DFT results

With MACE-MPA-0 (machine-learned potential), we obtain for CdSiN2 (R3m) (at 8 GPa) (remark: without LO-TO splitting) a highest phonon wavenumber at q = 0 (without LO–TO splitting) of 1028 cm-1.

With PET-OMat-S (machine-learned potential), we obtain for HfGeO4 (P4/mmm) (remark: without LO-TO splitting) a highest phonon wavenumber at q = 0 (without LO–TO splitting) of 666 cm-1.

Calculations on SnSi3 (P-4m2) with PBEsol (remark: without LO-TO splitting) yield a highest phonon wavenumber at q = 0 (without LO–TO splitting) of 454 cm-1.

With PBEsol, we obtain for Al2PSb (P3m1) (-1.5% uniaxial strain along [11-20]) (remark: without LO-TO splitting) a highest phonon wavenumber at q = 0 (without LO–TO splitting) of 413 cm-1.

With MACE-MPA-0 (machine-learned potential), we obtain for ScInN2 (Pmm2) (remark: without LO-TO splitting) a highest phonon wavenumber at q = 0 (without LO–TO splitting) of 570 cm-1.

Calculations on Ga3AlP4 (P-4m2) with PBEsol (remark: without LO-TO splitting) yield a highest phonon wavenumber at q = 0 (without LO–TO splitting) of 451 cm-1.

Calculations on zircon-type ScAsO4 (I41/amd) with PBEsol (remark: without LO-TO splitting) yield a highest phonon wavenumber at q = 0 (without LO–TO splitting) of 884 cm-1.

Calculations on GeSi3 (P-4m2) with PET-MAD-S 1.6 (machine-learned potential) (remark: without LO-TO splitting) yield a highest phonon wavenumber at q = 0 (without LO–TO splitting) of 490 cm-1. Experimentally, Si0.75Ge0.25 (diamond-type random alloy, Fd-3m) has a highest zone-centre phonon of 502 cm⁻¹ (film, 300 K, Raman scattering).

Calculations on Na4LiBr5 (I4/mmm) with PBEsol (remark: without LO-TO splitting) yield a highest phonon wavenumber at q = 0 (without LO–TO splitting) of 271 cm-1.

With PET-OMat-S (machine-learned potential), we obtain for CdNi2O4 (I4_1/a) (remark: without LO-TO splitting) a highest phonon wavenumber at q = 0 (without LO–TO splitting) of 630 cm-1.

With r2SCAN, we obtain for HfZrO4 (Pc) (+1% biaxial strain in the (010) plane) (remark: without LO-TO splitting) a highest phonon wavenumber at q = 0 (without LO–TO splitting) of 757 cm-1.

Calculations on La4CdOS6 (P6_3mc) with PBE (remark: without LO-TO splitting) yield a highest phonon wavenumber at q = 0 (without LO–TO splitting) of 360 cm-1.

Calculations on inverse Heusler Mn2CoAl (F-43m) (+0.8% biaxial strain in the (001) plane) with PBEsol (remark: doubtful; without LO-TO splitting) yield a highest phonon wavenumber at q = 0 (without LO–TO splitting) of 377 cm-1.

With EAM (force field), we obtain for W2Ta (Fmmm) (remark: without LO-TO splitting) a highest phonon wavenumber at q = 0 (without LO–TO splitting) of 200 cm-1.

With Stillinger-Weber (force field), we obtain for Cd3Hg3S4Se2 (Cm) (remark: without LO-TO splitting) a highest phonon wavenumber at q = 0 (without LO–TO splitting) of 363 cm-1.

With LDA, we obtain for HgSiN2 (P-6m2) (remark: without LO-TO splitting) a highest phonon wavenumber at q = 0 (without LO–TO splitting) of 649 cm-1.

Calculations on Ga2AlN3 (I-4m2) (+4.5% shear strain between [100] and [001]) with PBEsol (remark: without LO-TO splitting) yield a highest phonon wavenumber at q = 0 (without LO–TO splitting) of 735 cm-1.

Calculations on LiHgP (F-43m) with PET-MAD-S 1.6+D3(BJ) (machine-learned potential) (remark: without LO-TO splitting) yield a highest phonon wavenumber at q = 0 (without LO–TO splitting) of 267 cm-1.

With Tersoff (force field), we obtain for SiGe (Ama2) (+3% shear strain between [001] and [010]) (remark: without LO-TO splitting) a highest phonon wavenumber at q = 0 (without LO–TO splitting) of 502 cm-1. When Si0.5Ge0.5 (diamond-type random alloy, Fd-3m) is measured, the highest zone-centre phonon is 490 cm⁻¹ (film, 300 K, Raman scattering).

Calculations on CSi2O6 (C222) with MACE-MPA-0 (machine-learned potential) (remark: without LO-TO splitting) yield a highest phonon wavenumber at q = 0 (without LO–TO splitting) of 1206 cm-1.

With PET-OMAD-S (machine-learned potential), we obtain for HfTiCN (P4/mmm) (on the lattice of HfZrCN) (remark: without LO-TO splitting) a highest phonon wavenumber at q = 0 (without LO–TO splitting) of 586 cm-1.

Calculations on PbCdI4 (P3m1) with LDA (remark: without LO-TO splitting) yield a highest phonon wavenumber at q = 0 (without LO–TO splitting) of 143 cm-1.

Calculations on AuNiPdSn (P3m1) with PET-OMat-S (machine-learned potential) (remark: without LO-TO splitting) yield a highest phonon wavenumber at q = 0 (without LO–TO splitting) of 240 cm-1.

With MEAM (force field), we obtain for MnFe4Ni11 (Cm) (remark: without LO-TO splitting) a highest phonon wavenumber at q = 0 (without LO–TO splitting) of 297 cm-1.

Calculations on GaCu2InO4 (P-3m1) with r2SCAN+D3(BJ) (remark: without LO-TO splitting) yield a highest phonon wavenumber at q = 0 (without LO–TO splitting) of 749 cm-1.

Calculations on InBP2 (P-4m2) with RPBE+D3 (remark: without LO-TO splitting) yield a highest phonon wavenumber at q = 0 (without LO–TO splitting) of 638 cm-1.

With PET-OMAD-S (machine-learned potential), we obtain for HfZr2NbN4 (Cmmm) (remark: without LO-TO splitting) a highest phonon wavenumber at q = 0 (without LO–TO splitting) of 564 cm-1.

Calculations on Hf2Au (I4/mmm) with r2SCAN (remark: without LO-TO splitting) yield a highest phonon wavenumber at q = 0 (without LO–TO splitting) of 169 cm-1.

Calculations on cinnabar-type HgTe (at 3 GPa) with PBEsol (remark: without LO-TO splitting) yield a highest phonon wavenumber at q = 0 (without LO–TO splitting) of 166 cm-1. Experiment gives HgTe (zinc blende, F-43m) a highest zone-centre phonon of 116 cm⁻¹ (film, 1.5 K, resonant Raman scattering).

With r2SCAN, we obtain for IrNiSi4 (P4/mmm) (remark: without LO-TO splitting) a highest phonon wavenumber at q = 0 (without LO–TO splitting) of 428 cm-1.

With MACE-MPA-0 (machine-learned potential), we obtain for MnFe2Co (Immm) (remark: without LO-TO splitting) a highest phonon wavenumber at q = 0 (without LO–TO splitting) of 272 cm-1.

Calculations on MoP (P-6m2) (-1.2% biaxial strain in the (0001) plane) with SevenNet-l3i5 (machine-learned potential) (remark: without LO-TO splitting) yield a highest phonon wavenumber at q = 0 (without LO–TO splitting) of 371 cm-1. In experiments on unstrained MoP (P-6m2), the highest zone-centre phonon is 409 cm⁻¹ (single crystal, Raman at room temperature).